We ran SCAN on Cd3SbI3 (space group Pm-3m) and found that its V/N is 32.3 A^3/atom.
We ran rVV10 on γ-TeO2 (space group P212121) (-1% uniaxial strain along [001]) (remark: doubtful: it relaxed to a cell whose proportions differ from the given one's by over 8%) and found that its V/N is 15.5 A^3/atom. Experiment gives unstrained TeO2 (P212121) a volume of 15.23 Å³/atom (diffraction).